Simulation summary

Br6 Sn1 V2 (#12) | r2SCAN+U+rVV10 | magnetization M: 0.00 μ_B/atom
CrGeTe3 (chromium germanium telluride) (#148) | r2SCAN+rVV10 | magnetization M: 0.60 μ_B/atom [measured: saturation moment per atom 0.6 μB (layered van der Waals honeycomb, single crystal, 2 K, isothermal magnetization)]
Sc6IrTe2 (P-62m) | DFT (r2SCAN) | magnetization M: 0.09 μ_B/atom
Br7 I1 Pu3 (#8) | r2SCAN+rVV10 | magnetization M: 1.45 μ_B/atom